Simulation summary

crystal, space group, case, expt., method, atomic volume [Å3/atom]
half-Heusler ZrIrAs, -, -, -, BEEF-vdW, 19.6
AlIn2GaO4F4, #8, -, -, r2SCAN, 13.3
In4NAs3, #38, -, -, PBEsol, 24.5
Sc4GaAs5, #44, -, -, HISS+SOC, 27.2
CuC2N3, Cmcm, +1% biaxial strain in the (001) plane, -, r2SCAN+D3(BJ), 13.1
Sc2InAl3N6, Pm, -, -, HSE06, 10.0
Ti2Ru3AgAl2, #123, -, -, r2SCAN, 14.5
Rb3WO3F3, R3, -, -, PET-OMat-S (machine-learned potential), 20.1
zinc molybdate, #88, at p = 8 GPa, ZnMoO4 (P-1) at ambient pressure: volume 14.27 Å³/atom (diffraction), r2SCAN, 10.3
BaYSe2F, #123, -, -, LDA, 25.5
TaGe, #62, -, -, r2SCAN, 16.6
Si3CSn2, #44, +0.75% biaxial strain parallel to (100), -, r2SCAN, 20.8
Pb2Ge2STe3, R3m, -, -, SevenNet-0 (machine-learned potential), 30.0
Ti2Pt2NiCuAl2, #115, -, -, LAK, 14.5
tetragonal barium peroxide, #139, uniaxial strain ∥ [110]: -0.75%, unstrained BaO2 (I4/mmm): volume 16.52 Å³/atom (diffraction), PBEsol, 16.0
alpha-tin, #227, -0.5% biaxial strain parallel to (110), unstrained Sn (Fd-3m): volume 34.19 Å³/atom (diffraction), LDA, 34.1
TaNi2In, Fm-3m, -, -, r2SCAN, 14.4
PtAl3, #63, -, -, r2SCAN+rVV10, 14.8
Sc2PbSnO6, #146, +2% biaxial strain parallel to (0001), -, optB88-vdW, 13.5
Sr2CN2BrI, #8, -, -, PBEsol, 24.6
Y4Ge2BrCl3, #8, -, -, HSE06+D3(BJ), 26.0
Sc2ZrN3, #71, uniaxial strain ∥ [010]: -0.5%, -, r2SCAN, 11.5
Cd2Zn2SSe3, #38, -, -, r2SCAN, 24.8
AgMgAsS4, #82, -, -, MACE-MPA-0 (machine-learned potential), 23.5
Al4Sb3Se, #25, -, -, SevenNet-l3i5 (machine-learned potential), 23.1
Sr2ThLi2S5, #12, -, -, SG4, 22.4
Ge4S5Se3, #6, -, -, r2SCAN+D3(BJ)-ATM+SOC, 21.2
Sn3InO, #221, -2% biaxial strain parallel to (001), -, LDA, 21.4
Al4AsSb3, #38, -, -, PBEsol, 27.7
SnGe, #187, uniaxial strain ∥ [0001]: +1.5%, -, GFN1-xTB (tight binding), 28.5
NaLiGeF6, #149, -, -, PET-MAD-S 1.6 (machine-learned potential), 11.8
Cd2Mg3ZnTe6, #1, -, -, HSE06, 33.4